weberite Ca2Sb2O7: calculated and measured properties

Band gap. Calculations give 4.56 eV with G₀W₀@r2SCAN, 2.73 eV with r2SCAN+U, 4.56 eV with GW (G₀W₀@r2SCAN), 3.17 eV with TPSSh, 1.90 eV with DFT-PBEsol, 5.17 eV with DD-r2SCANH with spin-orbit coupling, 2.77 eV with r2SCAN+rVV10, 4.91 eV with an optimally tuned hybrid with spin-orbit coupling, 2.73 eV with DFT-r2SCAN, 4.57 eV with G0W0 with spin-orbit coupling, 3.78 eV with DFT-HSE06 and 2.31 eV with SOGGA11. In the lab it is 4.02 eV, 3.9 eV (weberite), 4.5 eV (orthorhombic, powder, UV-vis diffuse reflectance) and 3.6 eV (powder).

Thermal expansion at 300 K. Calculations give 7.9 10⁻⁶/K with DFT-r2SCAN and 7.52 10⁻⁶/K with r2SCAN, quasi-harmonic to first order. Measurements give 9.07 10⁻⁶/K (298 to 1273 K, in situ high-temperature powder X-ray diffraction).

Bulk modulus. Calculations give 156 GPa with r2SCAN+U, 160 GPa with r2SCAN+rVV10 and 156 GPa with DFT-r2SCAN. Experiment gives 154.6 GPa (295 K, high-pressure X-ray diffraction to 9.23 GPa).